Calculated properties

Task: estimate the PBEsol result for ZrN (space group Fm-3m) (on the lattice of InN).
Answer: average nearest-neighbor distance ⟨d$_{NN}$⟩ 2.325 Å and ⟨d⟩ from the Zr site to its 6 NNs 2.325 Å

Q: What does PBE+D3(BJ) give for AlB$_{3}$N$_{2}$P$_{2}$ (space group Imm2)?
A: The cell volume per atom is 14.0 Å3/atom.

In experiments on GeO2 (P42/mnm), the volume is 9.23 Å³/atom (diffraction).
Task: estimate the r2SCAN result for rutile GeO2 (space group P42/mnm).
Answer: cell volume per atom 9.3 Å3/atom

Task: estimate the PET-OMAD-S (machine-learned potential) result for Cd$_{2}$MgSe$_{3}$ (space group P3m1).
Answer: cell volume per atom 27.5 Å3/atom

Q: What does GFN1-xTB (tight binding) give for B$_{2}$NP (space group P3m1) ((11-20) biaxial strain, ε = +2%)?
A: The theoretical electronic band gap is 0.71 eV.

Q: What does PBE give for SnCd$_{2}$F$_{6}$ (space group Cmcm)?
A: The density is 5.720 g cm⁻³, the average nearest-neighbor distance ⟨d$_{NN}$⟩ is 2.411 Å, the cell length a is 5.638 Å, the cell parameter along the b axis is 16.81 Å and the length of lattice vector c is 5.605 Å.

Q: What does HSE06@PBE give for AlAsS$_{2}$Se$_{2}$ (space group P-4) (ε_[110] = +1%, uniaxial)?
A: The theoretical electronic band gap is 1.96 eV.

Task: estimate the WC result for TiSi2 (space group I4/mmm).
Answer: density of electronic states g(E) within roughly 0.2 eV on either side of the Fermi level 0.785 states/eV per atom and average electron speed at the Fermi level 4.250 10⁵ m/s